{"compound": "rhombohedral Sn₂MgCaO₆", "space_group": "R3", "method": "GGA-PBEsol", "static dielectric constant": 11.0}
{"compound": "monoclinic Pb₃Ca₂O₈", "space_group": "C2/m", "system": "10 GPa", "method": "r²SCAN", "static dielectric constant": 10.0}
{"compound": "rhombohedral BiSr₂SbO₆", "space_group": "R-3", "system": "2 GPa", "method": "GGA-PBEsol", "static dielectric constant": 29.0}
{"compound": "monoclinic PbSb₂O₆", "space_group": "C2/m", "method": "GGA-PBEsol", "static dielectric constant": 19.0}
{"compound": "NiAs-type BaO", "system": "-2.4% [1-100] uniaxial strain", "experimental value": "unstrained BaO (rocksalt, Fm-3m): static permittivity = 34", "method": "SG4", "static dielectric constant": 27.1}
{"compound": "perovskite InLaO₃", "system": "-0.75% [100] uniaxial strain", "experimental value": "unstrained InLaO3 (orthorhombic perovskite, Pnma): static permittivity = 23.7 (single crystal)", "method": "r²SCAN", "static dielectric constant": 24.8}
{"compound": "SrNiF6", "space_group": "R-3", "system": "on the lattice of CaNiF6", "method": "r²SCAN", "static dielectric constant": 6.7}
{"compound": "rhombohedral YKS₂", "space_group": "R-3m", "system": "+1% biaxial strain parallel to (11-20)", "method": "GGA-PBEsol", "static dielectric constant": 12.2}
{"compound": "hexagonal SrHOI", "space_group": "P6₃mc", "system": "1.5 GPa", "method": "r2SCAN+D4", "static dielectric constant": 6.5}
{"compound": "tetragonal KRb₂CsS₂", "space_group": "P-4m2", "system": "+3.6% [100] uniaxial strain", "method": "GGA-PBEsol", "static dielectric constant": 6.9}
{"compound": "hexagonal YSeF", "space_group": "P-6m2", "method": "r2SCAN+D3(BJ)", "static dielectric constant": 16.3}
{"compound": "monoclinic Nb₂BaO₆", "space_group": "C2/m", "experimental value": "Nb2BaO6 (hexagonal): static permittivity = 42 (ceramic, at microwave frequency)", "method": "GGA-PBEsol", "static dielectric constant": 17.2}